Simulation summary

Task: estimate the r2SCANh result for YScN2 in Pmmn, orthorhombic (ε_biax = +0.75% in the (001) plane).
Answer: calculated E_g (direct) 1.067 eV

Task: estimate the hybrid DFT (HSE06) result for BaHfN2 in I-42d.
Answer: calculated E_g (direct) 3.143 eV
In the lab, BaHfN2 (P4/nmm) shows a smallest direct gap of 2.18 eV (298 K, diffuse reflectance).

Q: What does SOGGA11-X give for MgZnSe2 in R3m, rhombohedral (ε_biax = -3% in the (0001) plane)?
A: The calculated E_g (direct) is 4.686 eV.

Q: What does hybrid DFT (HSE06) give for CaPb2SnTe4 in P2/m, monoclinic (-1.2% strain applied along the [001] axis)?
A: The calculated E_g (direct) is 0.875 eV, the strain-induced change in total energy is 0.727 meV atom⁻¹ and the σ (uniaxial, tension positive) is -0.572 GPa.

Q: What does BEEF-vdW give for Al3PAsSb in C2221, orthorhombic (3 GPa)?
A: The calculated E_g (direct) is 1.371 eV.

Q: What does HISS give for Al6P2AsSb3 in P3m1, trigonal?
A: The calculated E_g (direct) is 1.267 eV and the orientationally averaged effective hole mass (harmonic average) is 0.295 mₑ.

Q: What does DFT-LDA give for Cd3Zn2SeTe4 in I-4m2, tetragonal?
A: The calculated E_g (direct) is 0.811 eV.

Task: estimate the r2SCAN0 result for chalcopyrite CuGaS2 (ε_biax = +1.5% in the (001) plane, all other strains zero).
Answer: calculated E_g (direct) 2.972 eV
When unstrained CuGaS2 (chalcopyrite, I-42d) is measured, the band gap is 2.4 eV.